DFT results

Compound, Symmetry, Case, Functional, Remark, Result, expt.
hexagonal GaNbNi6, "P-6m2, no. 187", -, DFT-LDA, -, mean density of states in a window of roughly ±0.2 eV centred on E_F 0.439 states/eV per atom, -
monoclinic In3Y2Zn, "Cm, no. 8", -, BEEF-vdW, -, mean density of states in a window of roughly ±0.2 eV centred on E_F 0.534 states/eV per atom, -
tetragonal BeHg3S4, "I-42m, no. 121", (001) in-plane biaxial strain of +0.5%, GGA-PBEsol, -, computed smallest valence-to-conduction band gap at the same k-point 0.436 eV, -
tetragonal Ga3GeTi4Y4, "I4mm, no. 107", -, r²SCAN, doubtful, second-order elastic constant C44 52.83 GPa; Poisson's ratio (Hill) 0.245; longitudinal sound velocity v_l (polycrystalline) 5.200 km s⁻¹; transverse acoustic velocity v_T in polycrystalline form 3.024 km s⁻¹; Debye characteristic temperature from elastic data 358.5 K, -
monoclinic lanthanum disulfide (LaS2), "C2/m, no. 12", -, r²SCAN, -, atomic volume 26.1 Å³ per atom, LaS2 (Pnma): volume 22.93 Å³/atom (diffraction)
geikielite (magnesium titanate), "R-3, no. 148", uniaxial strain ε = -2.4% along [1-100], HSE, -, "computed smallest valence-to-conduction band gap at the same k-point 5.346 eV; strain energy E_s 5.186 meV per atom; uniaxial stress (+ tensile, − compressive) -6.825 GPa", "unstrained MgTiO3 (geikielite, R-3): band gap 3.7 eV"
orthorhombic zirconium digermanide (ZrGe2), "Fddd, no. 70", -, GGA-PBEsol, -, computed band gap E_g 0.00 eV, "ZrGe2 (oC12 (ZrSi2), Cmcm): band gap 0 eV (a metal, no gap)"
3R-niobium disulfide, "R3m, no. 160", "[11-20], [0001] shear strain component = +4.5%", optB88-vdW, -, lowest optical-branch frequency at the BZ center (negative for an imaginary mode) 206.2 1/cm, -
orthorhombic Ag4Au, "Immm, no. 71", -, HISS, -, atomic volume 17.6 Å³ per atom, -
rhombohedral Hg3MgTe5Zn, "R3m, no. 160", uniaxial strain ε = -2.4% along [11-20], r²SCAN, -, lattice parameter along the a axis 4.582 Å; unit-cell parameter c 56.21 Å; ρ 6.598 g/cm3; avg. NN distance r_NN 2.765 Å; d_min(Hg–first shell) 2.813 Å; first-shell Hg bond distance (max.) 2.842 Å, -
Ta4W, R-3m, on the lattice of V4W, PET-OMat-S (machine-learned potential), -, lowest optical-branch frequency at the BZ center (negative for an imaginary mode) 165.8 1/cm, -
TaNb, Fd-3m, -, HSE, -, mean density of states in a window of roughly ±0.2 eV centred on E_F 1.128 states/eV per atom; mean Fermi speed 6.493 10⁵ m/s; G_H 47.04 GPa; E_VRH 130.3 GPa; second-order elastic constant C11 264.7 GPa; second-order elastic constant C12 151.5 GPa, -
trigonal O6PtSrTe, "P312, no. 149", (0001) in-plane biaxial strain of -1.5%, GGA-PBEsol, -, computed smallest valence-to-conduction band gap at the same k-point 2.561 eV, -
rhombohedral Ga2Pt2ScZn2, "R-3m, no. 166", -, GGA-PBEsol, -, second-order elastic constant C33 212.6 GPa; second-order elastic constant C44 21.33 GPa; Poisson's ratio (Hill) 0.368; longitudinal sound velocity v_l (polycrystalline) 4.255 km s⁻¹; transverse acoustic velocity v_T in polycrystalline form 1.944 km s⁻¹; Debye characteristic temperature from elastic data 259.1 K, -
trigonal CaGaGeH, "P3m1, no. 156", -, r²SCAN, -, ρ 4.353 g/cm3; avg. NN distance r_NN 2.077 Å; lattice parameter along the a axis 4.114 Å; unit-cell parameter c 4.774 Å; mean first-shell distance ⟨R⟩ for the Ga site 1.721 Å, "a = 4.151, c = 4.8 Å (diffraction)"
monoclinic Cu5Sn, "P2/m, no. 10", -, r²SCAN, "doubtful: the k-mesh, or the interpolation on it, may be too coarse", lattice parameter along the a axis 3.903 Å; b 3.894 Å; unit-cell parameter c 5.543 Å, -
monoclinic ordered InAs0.2Sb0.8, "Cm, no. 8", -, HISS+SOC, -, computed smallest valence-to-conduction band gap at the same k-point 0.367 eV; orientationally averaged effective hole mass (harmonic average) 0.055 m0, -
trigonal F2SSr2, "P-3m1, no. 164", -, r²SCAN, -, E_f -3.52 eV atom⁻¹, -
trigonal Ba3O9PbSnZr, "P3m1, no. 156", -, B1WC, -, computed band gap E_g 3.14 eV, -
orthorhombic Al4Ga3InLa2, "Amm2, no. 38", -, GGA-PBEsol, -, mean density of states in a window of roughly ±0.2 eV centred on E_F 0.517 states/eV per atom, -
orthorhombic BaBeSi, "Pnma, no. 62", -, r²SCAN, without LO-TO splitting, maximum zone-center phonon frequency (no LO-TO splitting) 545 1/cm, -
tetragonal GeTa2, "I4/mmm, no. 139", -, HSE, -, E_f -0.25 eV atom⁻¹, -
K3H2F, I4/mmm, -, GW (G0W0 from r2SCAN), -, computed smallest valence-to-conduction band gap at the same k-point 7.167 eV, -
D019 Fe3Sn, -, uniaxial strain ε = +0.5% along [1-100], HSE, -, computed band gap E_g 0.00 eV, -